First-principles data

Measurements on Sb2O3 (Pccn) find a band gap of 3.32 eV (powder, UV-Vis diffuse reflectance).
Task: estimate the HSE06 result for Sb2O3 (space group Pccn).
Answer: computed energy gap 3.19 eV

Task: estimate the r2SCAN+rVV10 result for CsHS (space group I4/m).
Answer: computed energy gap 3.81 eV